SnZnSb2 (space group I-42d, tetragonal) by PET-OMat-S (machine-learned potential) → average volume per atom 33 Å³ per atom
Mn2TeSe (space group R-3m) by PBEsol → net magnetization 0.0 μB per atom
cinnabar-phase HgSe (space group P3121, trigonal) by PBEsol → average volume per atom 23 Å³ per atom [observed: HgSe (F-43m): volume 28.15 Å³/atom (diffraction)]
AlInPt (space group F-43m, cubic) by LDA (remark: without LO-TO splitting) → ω_max(Γ) 228 cm^-1
TiMoSi4 (space group Amm2), +1.2% biaxial strain in the (100) plane by SCAN → N(E) within ~0.2 eV of EF 0.526 states/eV per atom
SnZrSr2O6 (space group Pmm2, orthorhombic) by PBEsol → density 5.794 g cm⁻³, mean nearest-neighbor separation 2.185 Å, lattice constant a 4.107 Å, lattice parameter b 8.155 Å, c lattice constant 4.117 Å, mean distance d_avg of the 4 nearest atoms from the Sr site 2.812 Å
Sn2ZrBa3O9 (space group P-3m1, trigonal) by PBE → bulk modulus K 140 GPa
SnCdO3 (space group Pnma, orthorhombic), uniaxially strained by +2.25% along [010], zero transverse strain by HSE06@PBE → calculated direct band gap 2.300 eV [observed: unstrained SnCdO3 (Pnma): band gap 3.0 eV (powder)]
VBiBa2O6 (space group Pm, monoclinic) by HSE06 → calculated band gap Eg 0.0 eV
TiSi6C7 (space group R3m, rhombohedral), -0.75% biaxial strain parallel to (0001) by r2SCAN → calculated band gap Eg 1.0 eV
Al2CoRu (space group P4/mmm, tetragonal) by PBEsol → N(E) within ~0.2 eV of EF 0.551 states/eV per atom, avg. Fermi velocity vF 4.036 10⁵ m/s, Voigt–Reuss–Hill shear modulus 117.7 GPa, Young's modulus (Voigt–Reuss–Hill average) 296.1 GPa, elastic constant C11 323.2 GPa, elastic constant C12 134.9 GPa
La2Sb (space group I4/mmm, tetragonal), +1.6% biaxial strain parallel to (001) by PET-OMAD-S (machine-learned potential) → strain energy per atom 3.537 meV/atom, mean biaxial stress (tension positive) 1.052 GPa